Calculated properties

Co2Ni (Immm) by r2SCAN -> Co 3d orbital occupancy per atom 7.7, centroid of the occupied Co 3d PDOS (EF = 0) -2.91 eV, Ni 3d orbital occupancy per atom 8.8, centroid of the occupied Ni 3d PDOS (EF = 0) -2.40 eV
TiZnGaAl (Pmmm) by r2SCAN -> B0 118 GPa
MgGeO3 (P21/m) by r²SCAN+rVV10 -> volume per atom 11.9 Å3/atom [lab value: MgGeO3 (C2/c): volume 10.88 Å³/atom (293 K, diffraction)]
Ta2MnAl3 (P6_3/mmc) by r2SCAN -> net magnetization 0.00 μB per atom
InGaSe3 (Cmc2_1) by r²SCAN+rVV10 -> B0 35 GPa
Ca2RhSn8 (P4/mmm) by r2SCAN -> Rh 4d orbital occupancy per atom 8.5, centroid of the occupied Rh 4d PDOS (EF = 0) -2.86 eV, Sn 5s orbital occupancy per atom 1.6, centroid of the occupied Sn 5s PDOS (EF = 0) -7.07 eV, Sn 5p orbital occupancy per atom 2.7, centroid of the occupied Sn 5p PDOS (EF = 0) -3.17 eV
C19H20INO3 (P1) by r²SCAN+rVV10 -> heat of formation -0.18 eV/atom
Sr2Cu3Sn5 (Ibam) by r2SCAN -> nearest-neighbour bond length d(Cu–Sn) 2.57 Å, nearest-neighbour bond length d(Sr–Sn) 3.31 Å